Computed values

Crystal	Space group	Theory	Bulk elastic modulus [GPa]	experimental value
cubic magnesium peroxide	-	r2SCAN	143	-
AlBe3ScC3	P2_1/m	r2SCAN	185	-
ScLiC	P4/nmm	r2SCAN	103	-
spinel-type lithium molybdate	-	r2SCAN	73	-
Sc8LiK7Cl16F16	Fmm2	r2SCAN	24	-
rock-salt thallium bromide	Fm-3m	r2SCAN	19	TlBr (Pm-3m): bulk modulus 22.5 GPa
ordered Mg0.5Zn0.5O	P3m1	r2SCAN	137	-
CoAuO2	R-3m	r2SCAN	214	-
lanthanum scandate (LaScO3)	Imma	r2SCAN	163	-
GaLiSi2N4	I-42m	r2SCAN	202	-
sodium hexafluoroscandate (Na3ScF6)	R3	r2SCAN	49	Na3ScF6 (P21/c): bulk modulus 46 GPa (single crystal, high-pressure single-crystal X-ray diffraction)
antifluorite sodium oxide	-	r2SCAN	53	bulk modulus 55.6 GPa (synchrotron powder X-ray diffraction in a diamond anvil cell)